| compound | space group | system | functional | remark | computed band gap [eV] | lab value |
|---|---|---|---|---|---|---|
| trigonal zinc silicon nitride | P3m1 | (11-20) facet, 10.7 Å thick film | HSE06@PBE | - | 2.36 | - |
| rhombohedral lead tin telluride (PbSnTe₂) | R-3m | (11-20) facet, 6.9 Å thick film | HSE06 | doubtful: the step to a band edge, which was taken from another method's bands, may not hold here | 0.00 | - |
| rhombohedral BiAlO₃ | - | - | PBEsol | - | 2.75 | - |
| orthorhombic ordered MnCoAl₁.₅In₀.₅ | Fmmm | - | PBE | - | 0.00 | - |
| orthorhombic Cd₂HgSeTe₂ | Imm2 | (010) facet, 9.2 Å thick film | LDA | - | 1.03 | - |
| Ge4H | - | sheet | PBE | - | 0.38 | - |
| thortveitite-type cadmium pyroarsenate | - | - | HSE06@PBE | - | 3.30 | - |
| Na2S | Pnma | (001) surface, 8.3 Å film | HSE06@PBE | - | 2.83 | - |
| Zn2TeS | P-4m2 | - | HSE06 | - | 1.84 | ZnS0.5Te0.5 (alloy): band gap = 2.36 eV |
| orthorhombic indium antimonide (In₃Sb) | Pmm2 | - | PBEsol | - | 0.00 | - |
| trigonal gallium aluminum indium nitride (GaAlInN₃) | P3m1 | (11-20) facet, 4.6 Å thick film | PBEsol | - | 0.00 | - |
| thortveitite-type scandium disilicate | - | (110) facet, 10.3 Å thick film | LDA | - | 3.97 | - |
| wurtzite zinc oxide | P6₃mc | (10-10) facet, 11.2 Å thick film | HSE06@PBE | - | 2.57 | bulk ZnO (P63mc): band gap = 3.37 eV (powder, 10 K, photoluminescence) |
| tetragonal ordered Zn₀.₅Cd₀.₅Te | P-4m2 | - | HSE06 | - | 1.86 | - |
| wurtzite ZnSe | P63mc | (10-10) surface, 7.0 Å film | HSE06@PBE | - | 2.75 | bulk ZnSe (wurtzite, P63mc): band gap = 2.8 eV |
| 1T-tin diselenide | P-3m1 | sheet, 5 monolayers | PBE+D3(BJ) | - | 0.53 | bulk SnSe2 (P-3m1): band gap = 1.2 eV (300 K, optical absorption) |
| Tl2Ga2SeS3 | Pma2 | - | r²SCAN | - | 0.85 | - |
| tetragonal Pd₈PI | P-4 | - | PBE | - | 0.00 | - |
| rhombohedral cadmium chloride | R-3m | sheet, 3 monolayers | HSE06+D3(BJ) | - | 5.10 | bulk CdCl2 (R-3m): band gap = 6.4 eV (single crystal, near-normal-incidence reflectance) |
| corundum-type In2O3 | R-3c | (0001) surface, 9.7 Å film | HSE06@PBE | - | 2.81 | bulk In2O3 (corundum type, R-3c): band gap = 3.0 eV (approximate) |
| rhombohedral AlBNAs | R3m | - | HSE06@PBE | - | 0.96 | - |
| trigonal In₃Ga₂AlAsN₅ | P3m1 | - | LDA | - | 0.00 | - |
| orthorhombic cadmium manganese telluride (CdMnTe₂) | Pmn2₁ | (100) facet, 9.2 Å thick film | PBE | not the ground state | 0.68 | bulk CdMnTe2 (alloy, F-43m): band gap = 2.2 eV (293 K, optical absorption edge) |
| Al4PAs2Sb | Pmm2 | - | PBEsol+D3(BJ) | - | 0.56 | - |